C$_{3}$GeSi$_{4}$ [Cm, no. 8]
functional: LDA
density of states N(E) averaged over approximately E$_{F}$ ± 0.2 eV: 0.218 states/eV per atom

Ge2ZrTiO6 [Amm2]
functional: LDA
computed smallest direct gap: 1.561 eV

CdMg$_{3}$ [Pm-3m, no. 221], +2.4% uniaxial strain parallel to [001]
functional: RPBE
computed band gap: 0.00 eV

AsHoNi [P6$_{3}$/mmc, no. 194]
functional: PBE
mean atomic volume: 18.0 Å^3/atom

Ca$_{2}$Fe$_{2}$O$_{5}$ (dicalcium ferrite) [Cc, no. 9]
functional: PBE+U
mean atomic volume: 12.8 Å^3/atom
experiment: Ca2Fe2O5 (Pnma): volume 12.40 Å³/atom (diffraction)

Ti4In2BO [P-3m1]
functional: PET-OMat-S (machine-learned potential)
mean atomic volume: 15.6 Å^3/atom

AlNO$_{4}$ [P6$_{3}$mc, no. 186]
functional: SevenNet-l3i5 (machine-learned potential)
remark: without LO-TO splitting
highest-frequency Γ mode without LO–TO splitting: 1190 cm⁻¹

1T-HfSe2 [P-3m1], +3% biaxial strain in the (0001) plane
functional: PBE+D3(BJ)
energy difference ΔE with respect to the unstrained lattice: 17.75 meV per atom
⟨σ$_{∥}$⟩ (tension positive): 3.769 GPa

BeHg$_{3}$Mg$_{3}$S$_{7}$ [R3m, no. 160]
functional: SevenNet-0 (machine-learned potential)
mean atomic volume: 23.4 Å^3/atom

Co$_{2}$Ni$_{2}$Si$_{3}$V [Pm, no. 6]
functional: SevenNet-l3i5 (machine-learned potential)
mean atomic volume: 11.6 Å^3/atom

CoNi$_{2}$Pt$_{2}$Si$_{4}$ [P3m1, no. 156]
functional: LDA
density of states N(E) averaged over approximately E$_{F}$ ± 0.2 eV: 0.483 states/eV per atom

NaLaHf2O6 [I-42m], +2% biaxial strain in the (110) plane, other dimensions held
functional: r2SCAN
remark: doubtful
energy difference ΔE with respect to the unstrained lattice: 13.40 meV per atom

Sb$_{4}$Zn [P2$_{1}$/c, no. 14]
functional: SCAN
remark: doubtful
density of states N(E) averaged over approximately E$_{F}$ ± 0.2 eV: 0.113 states/eV per atom

AlN$_{2}$Sc [Pna2$_{1}$, no. 33], (100)-plane biaxial strain: -2.25%
functional: PBEsol
remark: without LO-TO splitting
highest-frequency Γ mode without LO–TO splitting: 749 cm⁻¹

rock-salt sodium fluoride [Fm-3m, no. 225]
functional: PET-OMAD-S (machine-learned potential)
mean atomic volume: 12.6 Å^3/atom
experiment: volume 12.44 Å³/atom (303 K, diffraction)

demicheleite-(I) (bismuth sulfide iodide), -4.5% uniaxial strain parallel to [100]
functional: r2SCAN+D3(BJ)
remark: doubtful
hole effective mass (harmonic mean over directions): 1.682 mₑ

S$_{4}$SnV [P2/m, no. 10], (100)-plane biaxial strain: +1.5%
functional: HSE06
remark: not the ground state
computed band gap: 0.00 eV

Bi$_{2}$MnTe$_{4}$, ultrathin sheet
functional: PBEsol
ionization potential: 4.66 eV

C$_{2}$SiSn [P3m1, no. 156], keeping the PbSiC$_{2}$ lattice
functional: PBE0
computed band gap: 2.65 eV

O$_{5}$TiW [Pm, no. 6], (001)-plane biaxial strain: +2%
functional: PBEsol
remark: doubtful
m$_{e}$*: 0.75 mₑ

C$_{2}$CrMo [R-3m, no. 166], +2% biaxial (0001) strain at constant perpendicular cell length
functional: PBE
avg. NN distance r$_{NN}$: 2.138 Å
shortest Mo–X distance (X in the first shell): 2.193 Å
longest Mo–X distance (X = first-shell neighbor): 2.193 Å

B$_{3}$NP$_{2}$ [Imm2, no. 44], (100)-plane biaxial strain: +1%
functional: GFN1-xTB (tight binding)
remark: doubtful
m$_{e}$*: 0.70 mₑ

BaLi$_{2}$O$_{7}$Ta$_{2}$ [I4/mmm, no. 139], +1.5% axial strain along [110] at fixed cross-section
functional: PBE0@PBE
computed smallest direct gap: 5.005 eV

NdNiGa [Pnma]
functional: PBE
formation enthalpy: -0.56 eV/atom

GaH$_{6}$NbZr$_{2}$ [Amm2, no. 38], at 1.5 GPa
functional: optB88-vdW
computed band gap: 0.00 eV

SSeV$_{2}$ [P-6m2, no. 187]
functional: SCAN
remark: not the ground state
magnetic moment per atom: 1.28 Bohr magnetons per atom

AlIn$_{3}$P$_{4}$ [P-43m, no. 215], (001)-plane biaxial strain: +1.2%
functional: PBE
mean atomic volume: 25.3 Å^3/atom

Bi$_{3}$InS$_{3}$Se$_{3}$ [R3m, no. 160], (001)-plane biaxial strain: -1%
functional: PBE0
computed smallest direct gap: 1.650 eV

HfZr3O8 [Pmmm], on the lattice of HfTi3O8
functional: PW91
hole effective mass (harmonic mean over directions): 1.808 mₑ

Al$_{3}$AsP$_{2}$ [P3m1, no. 156], (0001)-plane biaxial strain: -2.4%
functional: r2SCAN
mean atomic volume: 20.6 Å^3/atom

theta-tantalum mononitride, (0001)-plane biaxial strain: +1%
functional: PBEsol
density of states N(E) averaged over approximately E$_{F}$ ± 0.2 eV: 0.037 states/eV per atom
energy difference ΔE with respect to the unstrained lattice: 5.389 meV per atom
⟨σ$_{∥}$⟩ (tension positive): 7.981 GPa

I$_{6}$TiV [P-31m, no. 162]
functional: PBE
density of states N(E) averaged over approximately E$_{F}$ ± 0.2 eV: 0.579 states/eV per atom
spin polarization P close to the Fermi level: 55.89 %
maximum spin magnetic moment on a single atom: 2.052 μB